Ta3Mo2Co in P4/mmm by PBEsol -> E_form -0.16 eV atom⁻¹
Ti3Ru in P4/mmm by SCAN -> E_form -0.43 eV atom⁻¹
Cu2ZnSiS4 in #31, uniaxially strained by +2.25% along [001], zero transverse strain by RS-DDH -> computed E_gap 2.57 eV [experiment: unstrained Cu2ZnSiS4 (orthorhombic, wurtzite-derived, Pmn21): band gap = 3.25 eV]
MgBe2Zn2Se5 in #160 by PBEsol -> min. optical phonon freq. at Γ (imag. as negative) 33.18 cm-1, average electronic part of the relative permittivity 6.305, mean phonon thermal conductivity κ_ph at a temperature of 300 K 11.58 W/mK, phonon thermal conductivity perpendicular to the c-axis at 300 K 14.37 W/mK, directionally averaged lattice thermal conductivity at 300 K without isotope scattering 12.44 W/mK, directionally averaged long-wavelength refractive index 2.511
Ba2BiInS5 in #36 by r2SCAN -> min. optical phonon freq. at Γ (imag. as negative) 33.45 cm-1
Si2GeO6 in Cc by r2SCAN -> low-frequency dielectric constant 4.9
CrGe4 in #229 by r2SCAN (remark: without LO-TO splitting) -> ω_max(Γ) 329 cm-1
ordered Mg0.5Zn0.5O in #160 by WC (remark: doubtful) -> reciprocal of the direction-averaged inverse hole effective mass 0.712 m_e
Mg2ZnO3 in #9, (001) plane strained biaxially by +2.4% by r2SCAN -> min. optical phonon freq. at Γ (imag. as negative) 125.1 cm-1, average electronic part of the relative permittivity 3.242, directionally averaged long-wavelength refractive index 1.801
CaZn2P2 in #164 by r2SCAN -> cell volume per atom 19.0 Å^3/atom [experiment: volume = 19.31 Å³/atom (diffraction)]
CsTiO6I in P312, -3% biaxial strain in the (0001) plane, other dimensions held by PBEsol -> elastic strain energy 21.92 meV per atom, ⟨σ_∥⟩ (tension positive) -7.083 GPa
YNi2GeSb in #107 by r2SCAN -> E_form -0.66 eV atom⁻¹
KIrTe2 in #164 by PBEsol -> G_H 28.39 GPa, VRH Young's modulus 71.52 GPa, C11 114.0 GPa, C12 37.87 GPa, C13 27.49 GPa
Y6InBiO2 in Fm-3m, -0.5% uniaxial strain along [110] by PET-OMAD-S (machine-learned potential) (remark: without LO-TO splitting) -> ω_max(Γ) 423 cm-1
LuB2C2 in #127 by SCAN -> cell volume per atom 9.6 Å^3/atom [experiment: volume = 9.76 Å³/atom (diffraction)]
Ca2PdH4 in #139 by RPA@r2SCAN -> E_form -0.58 eV atom⁻¹